Computed values

With BLYP, we obtain for L12 Ag3Au (in the unit cell of Ag3In) a computed band gap of 0.0 eV.

With DFT (PBE), we obtain for a free-standing 2D crystal of ordered WS1.5Se0.5 (in the unit cell of Ti2S3Se) a computed band gap of 0.9 eV.

With revPBE, we obtain for a free-standing 2D crystal of InSbTe3 (biaxial in-plane strain ε = +0.8%) a computed band gap of 0.4 eV.

Calculations on PbCdF4 [P4/mmm] (+3% axial strain in the [110] direction) with HSE06@PBE yield a computed band gap of 4.3 eV.

With HSEsol, we obtain for ErVO3 [Pm-3m] (remark: doubtful) a computed band gap of 0.0 eV.

With r2SCAN meta-GGA, we obtain for LiHF2 (lithium hydrogen difluoride) [R-3m] a computed band gap of 9.2 eV.

With RPBE, we obtain for beta-lithium sulphate (-3% strain along the [010] axis, no transverse cell relaxation) a computed band gap of 6.0 eV.

With r2SCAN meta-GGA, we obtain for SrTi2SnO6 [P4/mmm] a computed band gap of 1.8 eV.

With r2SCAN meta-GGA, we obtain for HfTiOs2As2 [Amm2] a computed band gap of 0.0 eV.

With LAK, we obtain for YRe2SiC [Cmcm] (applied [010]–[001] shear of +3.6%) a computed band gap of 0.0 eV.

Calculations on Al4Sb3P [P-43m] with DFT (PBEsol) yield a computed band gap of 0.8 eV.

With mBJ, we obtain for In3Cu5O4 [C2] (-2% (001) biaxial strain) a computed band gap of 0.0 eV.

Calculations on TaNb3C2N2 [I4/mmm] (-1% (001) biaxial strain) with DFT (PBEsol) yield a computed band gap of 0.0 eV.

With HSE06 hybrid DFT, we obtain for MgSnO2 [Imma] a computed band gap of 2.6 eV.

With PBE0, we obtain for ordered CdSe0.5Te0.5 [P3m1] a computed band gap of 1.5 eV.

Calculations on ordered Cd0.5Zn0.5Se [P3m1] with DFT-LDA yield a computed band gap of 0.6 eV. In experiments on Cd0.5Zn0.5Se (alloy, F-43m), the band gap is 2.1 eV (experimental value quoted from Adachi's 2009 compilation).